Calculated properties

| compound | space group | case | experimental value | functional | remark | result |
|---|---|---|---|---|---|---|
| ZnPbS2 | R-3m | - | - | PBEsol | - | bulk modulus 75 GPa |
| SnSi4CGe4 | Imm2 | - | - | PBE | - | calculated band gap 0.00 eV |
| Rh2S3 | R-3c | external pressure of 6 GPa | - | vdW-DF | - | lowest optical phonon at the zone centre (negative if imaginary) 151.8 cm⁻¹ |
| fluorite-type Al2Pt | Fm-3m | - | - | PET-MAD-S 1.6 (machine-learned potential) | - | bulk modulus 126 GPa |
| ordered Sn0.2Ge0.8S0.4Se0.6 | R3m | - | - | PBE | - | bulk modulus 36 GPa |
| Fe2NdSb2 | I4/mmm | - | - | PBE | - | volume 21.6 Å³/atom |
| AuPdCoFe3 | Amm2 | - | - | PBE | - | density of states within about 0.2 eV of the Fermi level 0.726 states/eV per atom; spin polarisation near the Fermi level -55.62 %; largest spin moment on one atom 2.883 μB |
| In4Pt | Im-3m | - | - | PBEsol | - | formation energy -0.09 eV/atom |
| SiGe | Amm2 | +1.2% biaxial strain in the (100) plane | Si0.5Ge0.5 (diamond-type random alloy, Fd-3m): highest zone-centre phonon = 490 cm⁻¹ (film, 300 K, Raman scattering) | PBE | without LO-TO splitting | highest zone-center phonon 442 cm-1 |
| Si | C2/m | +1.6% (001) biaxial strain | unstrained Si (diamond cubic, Fd-3m): highest zone-centre phonon = 520 cm⁻¹ (single crystal, micro-Raman) | PBE | without LO-TO splitting | highest zone-center phonon 518 cm-1 |
| Ge3Hf3N8 | P-6 | -3% (0001) biaxial strain | - | r2SCAN | doubtful | energy relative to the unstrained cell 21.91 meV/atom |
| Au6CSi2 | P-62m | external pressure of 4 GPa | - | PET-OMat-S (machine-learned potential) | - | volume 16.4 Å³/atom |
| ordered Ta0.5Nb0.5MoC | P3m1 | - | - | WC | - | formation energy -0.41 eV/atom |
| MnIn3V2O9 | Ama2 | - | - | PBE+U | - | magnetic moment 0.00 μB/atom |
| CaAl2PbO6 | P4/mmm | at 1.5 GPa | - | r2SCAN | - | density of states within about 0.2 eV of the Fermi level 0.528 states/eV per atom |
| GeC | P63/mmc | - | - | rev-vdW-DF2 | without LO-TO splitting | highest zone-center phonon 844 cm-1 |